Calculated properties

compound & symmetry & expt. & method & result \\
\hline
chalcopyrite cadmium germanium diarsenide & - & shear modulus 28 GPa, Young's modulus 74 GPa, Poisson's ratio 0.32, C11 94.5 GPa (chalcopyrite, single crystal, 290 K, ultrasonic wave velocity), C12 59.6 GPa (tetragonal, single crystal, 298 K), C13 59.6 GPa (single crystal) & vdW-DF2 & modulus of elasticity in shear (isotropic) 21.9 GPa; orientation-averaged Young's modulus 55.6 GPa; ν (polycrystalline) 0.271; elastic constant C11 62.0 GPa; elastic constant C12 29.9 GPa; elastic constant C13 31.2 GPa \\
monoclinic gallia & - & shear modulus 88 GPa (β, 298 K, Voigt average of measured single-crystal stiffnesses), Young's modulus 209.3 GPa (single crystal, resonant ultrasound spectroscopy), Poisson's ratio 0.295 (β, single crystal) & optB88-vdW & modulus of elasticity in shear (isotropic) 70.6 GPa; orientation-averaged Young's modulus 185 GPa; ν (polycrystalline) 0.309; elastic constant C11 216 GPa; elastic constant C12 112 GPa; elastic constant C13 121 GPa \\
Mo2Zr Laves phase & - & shear modulus 66.1 GPa (C15 Laves, polycrystal, corrected for porosity, sample contains 5% Mo, pulse-echo ultrasound) & revPBE & modulus of elasticity in shear (isotropic) 57.4 GPa; orientation-averaged Young's modulus 156 GPa; ν (polycrystalline) 0.358; elastic constant C11 249 GPa; elastic constant C12 150 GPa; elastic constant C13 150 GPa \\
Fe7C3 & Pnma & - & BLYP & modulus of elasticity in shear (isotropic) 71.6 GPa; orientation-averaged Young's modulus 192 GPa; ν (polycrystalline) 0.340; elastic constant C11 302 GPa; elastic constant C12 135 GPa; elastic constant C13 133 GPa \\
α-Ti & P63/mmc & shear modulus 45 GPa (polycrystal, 298 K, commercial purity, grade 1, typical, torsion), Young's modulus 116 GPa (ultrasonic pulse-echo), Poisson's ratio 0.31 (polycrystal, 298 K), C11 162 GPa (hcp alpha, single crystal, ultrasonic), C12 92 GPa (α, hexagonal close-packed, single crystal, 298 K, adiabatic), C13 69 GPa (hcp, single crystal, 298 K) & optB86b-vdW & modulus of elasticity in shear (isotropic) 47.1 GPa; orientation-averaged Young's modulus 125 GPa; ν (polycrystalline) 0.323; elastic constant C11 183 GPa; elastic constant C12 85.4 GPa; elastic constant C13 81.5 GPa \\
B2 nickel monoaluminide & Pm-3m, cubic & shear modulus 71.5 GPa (B2, 298 K), Young's modulus 190 GPa, Poisson's ratio 0.313 (polycrystal, 295 K), C11 212 GPa (B2, single crystal, 298 K), C12 143 GPa (B2, single crystal, 298 K) & optB86b-vdW & modulus of elasticity in shear (isotropic) 74.6 GPa; orientation-averaged Young's modulus 195 GPa; ν (polycrystalline) 0.305; elastic constant C11 216 GPa; elastic constant C12 142 GPa; elastic constant C13 142 GPa \\
Al2Mg3O12Si3 & Ia-3d, cubic & shear modulus 89.6 GPa (pyrope, 298 K, Voigt-Reuss-Hill average), Poisson's ratio 0.27 (pyrope, 298 K), C11 295 GPa (pyrope, garnet, single crystal, 298 K), C12 111 GPa (pyrope, single crystal, 298 K, adiabatic) & MS2 & modulus of elasticity in shear (isotropic) 91.4 GPa; orientation-averaged Young's modulus 233 GPa; ν (polycrystalline) 0.276; elastic constant C11 298 GPa; elastic constant C12 112 GPa; elastic constant C13 112 GPa \\
α-Fe2O3 & R-3c & shear modulus 91 GPa (hematite, 298 K, isotropic average), Young's modulus 275 GPa (hematite), Poisson's ratio 0.28 (hematite), C11 355.9 GPa (single crystal, 298 K, ultrasonic) & HSEsol & modulus of elasticity in shear (isotropic) 98.2 GPa; orientation-averaged Young's modulus 258 GPa; ν (polycrystalline) 0.315; elastic constant C11 389 GPa; elastic constant C12 187 GPa; elastic constant C13 154 GPa \\
calcite calcium carbonate & - & shear modulus 30.7 GPa (calcite), Young's modulus 85 GPa (calcite), Poisson's ratio 0.316 (calcite, 298 K, Hill average of single-crystal stiffnesses, ultrasonic pulse), C11 144 GPa (single crystal, at 273 or 293 K), C12 57.9 GPa (Brillouin spectroscopy), C13 51.2 GPa (calcite, single crystal) & HSE06+D3 & modulus of elasticity in shear (isotropic) 35.0 GPa; orientation-averaged Young's modulus 92.3 GPa; ν (polycrystalline) 0.318; elastic constant C11 165 GPa; elastic constant C12 66.6 GPa; elastic constant C13 61.4 GPa \\
terbium tetraboride (TbB4) & P4/mbm, tetragonal & - & LAK & modulus of elasticity in shear (isotropic) 155 GPa; orientation-averaged Young's modulus 365 GPa; ν (polycrystalline) 0.175; elastic constant C11 471 GPa; elastic constant C12 75.8 GPa; elastic constant C13 33.6 GPa \\
nickel monoxide (NiO) & Fm-3m, cubic & shear modulus 84 GPa (298 K, fully dense), Young's modulus 231.9 GPa (single crystal, 298 K), Poisson's ratio 0.28 (single crystal, 298 K), C11 270 GPa, C12 125 GPa (298 K, ultrasonic) & rVV10 & modulus of elasticity in shear (isotropic) 76.9 GPa; orientation-averaged Young's modulus 204 GPa; ν (polycrystalline) 0.324; elastic constant C11 337 GPa; elastic constant C12 120 GPa; elastic constant C13 120 GPa \\
rock-salt calcia & Fm-3m, cubic & shear modulus 81 GPa, Young's modulus 200 GPa (ceramic), Poisson's ratio 0.223 (rock salt, 273 K, Hill average of single-crystal constants, ultrasonic pulse), C11 223 GPa (NaCl type, single crystal, 298 K, adiabatic), C12 60 GPa (lime, single crystal, 298 K) & r2SCAN+D3 & modulus of elasticity in shear (isotropic) 84.6 GPa; orientation-averaged Young's modulus 206 GPa; ν (polycrystalline) 0.216; elastic constant C11 244 GPa; elastic constant C12 59.0 GPa; elastic constant C13 59.0 GPa \\
zinc-blende GaAs & F-43m & shear modulus 48.8 GPa (zincblende, isotropic polycrystal average), Young's modulus 117 GPa, Poisson's ratio 0.24, C11 118 GPa (zincblende), C12 53.8 GPa (cubic, single crystal) & optB86b-vdW & modulus of elasticity in shear (isotropic) 41.6 GPa; orientation-averaged Young's modulus 103 GPa; ν (polycrystalline) 0.235; elastic constant C11 103 GPa; elastic constant C12 45.3 GPa; elastic constant C13 45.3 GPa \\
manganese tetraboride (MnB4) & P21/c, monoclinic & - & revPBE+D3 & modulus of elasticity in shear (isotropic) 257 GPa; orientation-averaged Young's modulus 597 GPa; ν (polycrystalline) 0.160; elastic constant C11 562 GPa; elastic constant C12 92.2 GPa; elastic constant C13 110 GPa \\
CrGe2LiO6 pyroxene & - & - & B3LYP & modulus of elasticity in shear (isotropic) 63.0 GPa; orientation-averaged Young's modulus 156 GPa; ν (polycrystalline) 0.238; elastic constant C11 197 GPa; elastic constant C12 78.8 GPa; elastic constant C13 59.1 GPa \\
trimanganese tetroxide (Mn3O4) & I41/amd, tetragonal & - & r2SCAN+rVV10 & modulus of elasticity in shear (isotropic) 47.0 GPa; orientation-averaged Young's modulus 128 GPa; ν (polycrystalline) 0.358; elastic constant C11 272 GPa; elastic constant C12 94.8 GPa; elastic constant C13 114 GPa \\
titanium tin carbide MAX phase & - & shear modulus 83.9 GPa, Young's modulus 207.4 GPa, Poisson's ratio 0.24 & vdW-DF-cx & modulus of elasticity in shear (isotropic) 100 GPa; orientation-averaged Young's modulus 245 GPa; ν (polycrystalline) 0.223; elastic constant C11 277 GPa; elastic constant C12 86.7 GPa; elastic constant C13 80.2 GPa \\
L12 CoPt3 & - & C11 297 GPa (L12 ordered (Cu3Au type), single crystal, 300 K, inelastic neutron scattering) & HSE06+D3 & modulus of elasticity in shear (isotropic) 107 GPa; orientation-averaged Young's modulus 283 GPa; ν (polycrystalline) 0.320; elastic constant C11 357 GPa; elastic constant C12 214 GPa; elastic constant C13 214 GPa \\
AlCNb2 MAX phase & P63/mmc, hexagonal & shear modulus 117 GPa, Young's modulus 286 GPa (polycrystal, ultrasonic speeds of sound), Poisson's ratio 0.21 & r2SCANh & modulus of elasticity in shear (isotropic) 119 GPa; orientation-averaged Young's modulus 294 GPa; ν (polycrystalline) 0.238; elastic constant C11 322 GPa; elastic constant C12 113 GPa; elastic constant C13 123 GPa \\
chalcopyrite zinc tin diarsenide & I-42d, tetragonal & Young's modulus 98 GPa & vdW-DF2 & modulus of elasticity in shear (isotropic) 25.2 GPa; orientation-averaged Young's modulus 62.6 GPa; ν (polycrystalline) 0.244; elastic constant C11 63.1 GPa; elastic constant C12 29.6 GPa; elastic constant C13 29.4 GPa \\
CdSb & Pbca & - & AM05 & modulus of elasticity in shear (isotropic) 19.5 GPa; orientation-averaged Young's modulus 51.1 GPa; ν (polycrystalline) 0.309; elastic constant C11 66.7 GPa; elastic constant C12 34.0 GPa; elastic constant C13 28.1 GPa \\
CaWO4 & I41/a & shear modulus 37 GPa, Young's modulus 96 GPa, Poisson's ratio 0.293 (tetragonal, 295 K, Hill average of measured adiabatic single-crystal elastic constants), C11 143 GPa (single crystal, 293 K), C12 62.6 GPa (tetragonal, single crystal, 298 K), C13 56.17 GPa (300 K, ultrasound velocities) & B3LYP & modulus of elasticity in shear (isotropic) 35.2 GPa; orientation-averaged Young's modulus 91.4 GPa; ν (polycrystalline) 0.297; elastic constant C11 136 GPa; elastic constant C12 51.2 GPa; elastic constant C13 46.1 GPa \\
CaZn2 & Imma, orthorhombic & - & r2SCAN & modulus of elasticity in shear (isotropic) 26.9 GPa; orientation-averaged Young's modulus 68.5 GPa; ν (polycrystalline) 0.275; elastic constant C12 14.9 GPa; elastic constant C13 37.4 GPa; elastic constant C33 73.4 GPa \\
B2 nickel titanium & - & Young's modulus 83 GPa (austenite), Poisson's ratio 0.33 (austenite), C11 180 GPa (B2), C12 150 GPa (B2); TiNi (phase not stated): shear modulus 27 GPa (parent (austenite) phase) & MS2 & modulus of elasticity in shear (isotropic) 42.3 GPa; orientation-averaged Young's modulus 117 GPa; ν (polycrystalline) 0.383; elastic constant C11 193 GPa; elastic constant C12 154 GPa; elastic constant C13 154 GPa \\
h-holmium manganite & - & - & PBEsol & modulus of elasticity in shear (isotropic) 75.4 GPa; orientation-averaged Young's modulus 197 GPa; ν (polycrystalline) 0.308; elastic constant C11 230 GPa; elastic constant C12 114 GPa; elastic constant C13 135 GPa \\
cubic boron monoarsenide & F-43m, cubic & shear modulus 128 GPa (zinc blende, single crystal, from measured elastic constants), Young's modulus 388 GPa (cubic, single crystal), Poisson's ratio 0.22 (cubic), C11 285 GPa (zinc blende, single crystal, surface acoustic waves and picosecond ultrasonics), C12 79.5 GPa (cubic, single crystal, 298 K) & PBE+D3 & modulus of elasticity in shear (isotropic) 131 GPa; orientation-averaged Young's modulus 300 GPa; ν (polycrystalline) 0.141; elastic constant C11 278 GPa; elastic constant C12 69.9 GPa; elastic constant C13 69.9 GPa \\
chalcopyrite-type ZGP & - & - & MS2 & modulus of elasticity in shear (isotropic) 55.1 GPa; orientation-averaged Young's modulus 137 GPa; ν (polycrystalline) 0.242; elastic constant C11 139 GPa; elastic constant C12 61.9 GPa; elastic constant C13 63.7 GPa \\
dimagnesium silicide (Mg2Si) & Fm-3m, cubic & shear modulus 47.6 GPa (single crystal, isotropic average of measured single-crystal elastic constants), Young's modulus 120 GPa (antifluorite), Poisson's ratio 0.18, C11 121 GPa (single crystal, 298 K, adiabatic), C12 22 GPa & HSEsol & modulus of elasticity in shear (isotropic) 50.7 GPa; orientation-averaged Young's modulus 118 GPa; ν (polycrystalline) 0.167; elastic constant C11 128 GPa; elastic constant C12 24.5 GPa; elastic constant C13 24.5 GPa \\
potassium cadmium cyanide (K2Cd(CN)4) & Fd-3m, cubic & - & rVV10 & modulus of elasticity in shear (isotropic) 2.16 GPa; orientation-averaged Young's modulus 6.23 GPa; ν (polycrystalline) 0.444; elastic constant C11 22.8 GPa; elastic constant C12 16.5 GPa; elastic constant C13 16.5 GPa \\
zinc-blende ZnSe & - & shear modulus 29 GPa (polycrystal, 298 K), Young's modulus 69 GPa, Poisson's ratio 0.28 (sphalerite, CVD material), C11 87.2 GPa (zinc blende), C12 52.4 GPa (zinc blende) & PBEsol & modulus of elasticity in shear (isotropic) 28.8 GPa; orientation-averaged Young's modulus 75.4 GPa; ν (polycrystalline) 0.307; elastic constant C11 88.9 GPa; elastic constant C12 53.1 GPa; elastic constant C13 53.1 GPa \\
zinc-blende InAs & F-43m & shear modulus 28 GPa, Young's modulus 76 GPa (polycrystal), Poisson's ratio 0.3, C11 83.3 GPa (single crystal, 300 K), C12 45.26 GPa & RPBE & modulus of elasticity in shear (isotropic) 24.5 GPa; orientation-averaged Young's modulus 61.9 GPa; ν (polycrystalline) 0.263; elastic constant C11 65.4 GPa; elastic constant C12 32.6 GPa; elastic constant C13 32.6 GPa \\
YCu2 & Imma & - & vdW-DF3-opt2 & modulus of elasticity in shear (isotropic) 23.1 GPa; orientation-averaged Young's modulus 63.7 GPa; ν (polycrystalline) 0.382; elastic constant C11 136 GPa; elastic constant C12 63.5 GPa; elastic constant C13 94.0 GPa \\